Simulation summary

## Li2O (Fm-3m)
r²SCAN results
total (electronic + ionic) dielectric constant: 7.0
observed: static permittivity = 8.1 (single crystal, 298 K)

## YAgS₂ (#10)
vdW-DF2 results
cell volume per atom: 25.8 A^3/atom

## η-Mn₃N₂ (#139), under uniaxial strain of -0.8% in the [001] direction
r²SCAN results
lattice parameter a: 2.966 Å
unit-cell parameter c: 11.96 Å
mass density: 6.086 g cm⁻³
mean nearest-neighbor separation: 1.983 Å
minimum first-shell distance around N: 1.922 Å
longest N–X distance (X = first-shell neighbor): 2.098 Å
observed: unstrained Mn3N2 (tetragonal, I4/mmm): a = 2.974, c = 12.126 Å

## MgCa₂F₆ (#162), +3% strain along [0001], no Poisson relaxation
PBEsol results
E_strained − E_unstrained: 3.027 meV/atom
uniaxial stress (+ tensile, − compressive): 2.380 GPa

## AuCa (#63)
LDA results
min. optical phonon freq. at Γ (imag. as negative): 41.00 1/cm

## Sc₂HfInC (#123)
PET-OMat-S (machine-learned potential) results
cell volume per atom: 18.6 A^3/atom

## Ca2PdSi (Amm2)
OFR2 results
cell volume per atom: 24.2 A^3/atom

## zinc blende GaSb
r²SCAN results
lattice thermal conductivity at 300 K, averaged over x, y and z: 38.74 W/m-K
average lattice thermal conductivity of the isotopically pure crystal at 300 K: 39.77 W/m-K
observed: thermal conductivity = 40 W/(m K) (300 K)

## AgScS₂ (#115)
r2SCAN+SOC results
cell volume per atom: 24.1 A^3/atom

## MgZn2SeTe2 (Imm2)
r²SCAN results
remark: without LO-TO splitting
highest-frequency Γ mode without LO–TO splitting: 272 1/cm

## HfPdCoSi₂ (#119)
PET-OMat-S (machine-learned potential) results
elastic constant C44: 74.34 GPa
ν_H: 0.312
longitudinal sound speed in the polycrystalline material: 5.464 km s⁻¹
transverse acoustic velocity v_T in polycrystalline form: 2.857 km s⁻¹
Debye temperature from elastic wave velocities: 389.4 K

## Ta₄WNb (#123)
r²SCAN results
ρ_ph(300 K) in the ab plane: 13.09 micro-ohm cm
300 K lattice-scattering resistivity along c: 25.59 micro-ohm cm
electron-phonon coupling parameter: 0.774
electronic mean free path at T = 300 K: 4.210 nm